Ni$_2$Al$_3$ in #139 by DFT-PBEsol => V/N 12.5 A^3/atom
Ca$_6$ZrSe$_8$ in #225, under 4 GPa by r2SCAN+D3(BJ)-ATM => V/N 24.9 A^3/atom
Sc2AsPSe8 in P1 by vdW-DF-cx => V/N 25.3 A^3/atom
GeSi$_5$ in #156 by revTPSS => V/N 20.6 A^3/atom
Sr$_2$CaGaN$_3$ in #123 by DFT-PBEsol => V/N 18.0 A^3/atom
Au$_2$Pb$_2$BiSb in #115 by PET-OMAD-S (machine-learned potential) => V/N 27.5 A^3/atom
TiS$_2$ in #186 by DFT (LDA) => V/N 17.8 A^3/atom [experiment: TiS2 (C2/m): volume = 39.12 Å³/atom (diffraction)]
NbRu in #65 by DFT (r2SCAN) => V/N 15.8 A^3/atom [experiment: NbRu (P4/mmm): volume = 15.21 Å³/atom (diffraction)]
Ba$_2$BeN$_2$ in #139 by PET-MAD-S 1.6 (machine-learned potential) => V/N 20.3 A^3/atom
wurtzite MgSe in P63mc, +3.6% biaxial strain in the (11-20) plane by r2SCAN-L => V/N 27.0 A^3/atom
NaHF$_2$ in #166 by r2SCAN+D4 => V/N 11.5 A^3/atom [experiment: volume = 11.98 Å³/atom (diffraction)]
Cs$_2$Al$_2$P$_2$S in #12, +2% (001) biaxial strain by PET-OMat-S (machine-learned potential) => V/N 29.3 A^3/atom
Ag2 Be1 S4 Sn1 in I-4 by optB88-vdW => V/N 21.5 A^3/atom
TaNbGe in #69 by r2SCAN+SOC => V/N 16.9 A^3/atom
Mn4SSe3 in Cm by DFT (r2SCAN) (remark: not the ground state) => V/N 25.1 A^3/atom
δ-GaSe, +1% strain applied along the [1-100] axis by rVV10 => V/N 25.8 A^3/atom [experiment: unstrained GaSe (P63mc): volume = 24.41 Å³/atom (diffraction)]
SrCuO$_6$I in #149 by DFT-PBEsol => V/N 13.6 A^3/atom
AgLaO$_2$ in #194 by MACE-MPA-0 (machine-learned potential) => V/N 16.5 A^3/atom
CuTiGe in #139 by PET-OMat-S (machine-learned potential) => V/N 14.7 A^3/atom
A15 V3Au in Pm-3n by MACE-MPA-0 (machine-learned potential) => V/N 14.6 A^3/atom [experiment: V3Au (Pm-3m): volume = 15.57 Å³/atom (diffraction)]
LaPtSi$_3$ in #42 by hybrid DFT (HSE06) => V/N 18.2 A^3/atom
CuRh$_3$Al$_4$ in #47 by optB88-vdW => V/N 13.7 A^3/atom
Pt3Si2 in P-3m1 by SCAN => V/N 15.6 A^3/atom
SiBr$_4$ in #121, under 4 GPa by r2SCAN+rVV10 => V/N 26.3 A^3/atom [experiment: SiBr4 (P21/c) at ambient pressure: volume = 33.91 Å³/atom (147 K, diffraction)]
Mg$_2$PbHgTe$_4$ in #156 by DFT-PBEsol => V/N 36.5 A^3/atom
LaPt$_2$Zn$_2$ in #69 by HSE12 => V/N 19.6 A^3/atom
Sr$_2$CuO$_3$ in #71 by DFT (LDA) => V/N 13.8 A^3/atom [experiment: volume = 14.54 Å³/atom (diffraction)]
cubic Laves phase NbCo$_2$, +2% strain applied along the [111] axis by hybrid DFT (HSE06) => V/N 12.4 A^3/atom [experiment: unstrained NbCo2 (Fd-3m): volume = 12.95 Å³/atom (diffraction)]
TlHfS2Cl in P21/m by PET-OMAD-S (machine-learned potential) => V/N 25.5 A^3/atom
In$_4$NPAs$_2$ in #156, -1.5% (10-10) biaxial strain by hybrid DFT (HSE06) => V/N 23.9 A^3/atom
W$_3$SiGe$_5$ in #5 by PET-MAD-S 1.6 (machine-learned potential) => V/N 14.6 A^3/atom
HfTi2Pt4As4 in I-42m by PET-MAD-S 1.6 (machine-learned potential) => V/N 19.8 A^3/atom